DFT results

| crystal | space group | system | method | remark | result | expt. |
|---|---|---|---|---|---|---|
| MgTi2CSn | P4/mmm | - | BEEF-vdW | - | density of states N(E) averaged over approximately EF ± 0.4 eV 0.770 states/eV per atom | - |
| Na2RbSe4Ta | I-42m, #121 | - | MACE-MPA-0 (machine-learned potential) | - | atomic volume 33.0 A^3/atom | - |
| Pt3TeS5 | Cm | - | r²SCAN+D3(BJ) | - | density of states N(E) averaged over approximately EF ± 0.4 eV 0.151 states/eV per atom | - |
| AgBaZn2 | R-3m, #166 | - | GGA-PBEsol | - | bulk modulus B0 44 GPa | - |
| Al4Cu2IrRu | P3m1, #156 | - | r²SCAN | - | atomic volume 14.4 A^3/atom | - |
| chalcopyrite AlCuTe2 | - | -1.5% equibiaxial strain in (100) | HSE | - | lattice parameter c 11.83 Å; mass per unit volume 5.262 g/cc; average nearest-neighbor distance ⟨dNN⟩ 2.600 Å; minimum first-shell coordination distance d_min of Te 2.593 Å; distance from tellurium to the furthest atom in its first coordination sphere 2.623 Å; strain perpendicular to the (100) plane 1.632 % | unstrained AlCuTe2 (I-42d): a = 5.96, c = 11.78 Å (experimental value quoted from Hahn et al.); unstrained AlCuTe2 (chalcopyrite, I-42d): density 5.5 g/cm³ |
| Co2FeMnNi6 | Pm, #6 | - | GGA-PBEsol | - | magnetization M 1.10 μ_B/atom | - |
| C4SiTaZr2 | P3m1, #156 | under biaxial strain of +3% in the (11-20) plane, other dimensions fixed | MACE-MPA-0 (machine-learned potential) | without LO-TO splitting | top zone-centre optical mode 608 cm⁻¹ | - |
| CaLi2OSe | P4/mmm, #123 | - | r²SCAN | - | E_f -2.10 eV per atom | - |
| SbScSnTe4 | R3m, #160 | under uniaxial strain of +2% in the [0001] direction, other dimensions fixed | r²SCAN | - | calculated band gap 0.55 eV | - |
| FeSi2 | P4/mmm, #123 | -1.6% equibiaxial strain in (001) | LDA | - | atomic volume 11.7 A^3/atom | unstrained FeSi2 (P4/mmm): volume 12.88 Å³/atom (diffraction) |
| AlMg2NaTe4 | I-42m, #121 | - | r²SCAN | - | ε(0) 7.3 | - |